[DFT (r2SCAN)] MgGaAlSe₃Te in #1: average volume per atom = 27.3 Å³/atom
[r2SCAN+D3(BJ)] Ti₂TeSe₆ in #12: average volume per atom = 24.5 Å³/atom
[DFT-PBEsol] α-LaS₂: average volume per atom = 22.2 Å³/atom; vs expt.: LaS2 (Pnma): volume 22.93 Å³/atom (diffraction)
[DFT (LDA)] RuCoGa₂ in #225: average volume per atom = 12.1 Å³/atom